Ba4P2O (#64) by PBEsol -> theoretical E_g^dir 0.907 eV
(11-20)-oriented CuGePS surface (#160), t_film = 7.5 Å by r2SCAN+rVV10+SOC -> theoretical E_g^dir 0.841 eV
Ga5PAs3Sb (R3m), (11-20) surface, 8.1 Å film by HISS -> theoretical E_g^dir 2.181 eV
As2Se3 (#12), two-dimensional (2D) nanosheet, 2-layer by PBEsol+D3 -> theoretical E_g^dir 0.744 eV; vs expt.: bulk As2Se3 (phase not stated): smallest direct gap 2.0 eV (single crystal, 300 K, optical absorption)
B-Ta2O5 by rMGGAC -> theoretical E_g^dir 3.923 eV; vs expt.: Ta2O5 (Amm2): band gap 4.0 eV (powder, diffuse reflectance)
(010)-oriented Pb5SSe2Te2 surface (#71), t_film = 9.3 Å by HSE06 -> theoretical E_g^dir 1.036 eV
Al2WO6 (#162) by PBEsol -> theoretical E_g^dir 2.826 eV
LuVO4, (001)-oriented film, ~8 Å thick, indexed on the ordered crystal's axes by HSE06 -> theoretical E_g^dir 3.997 eV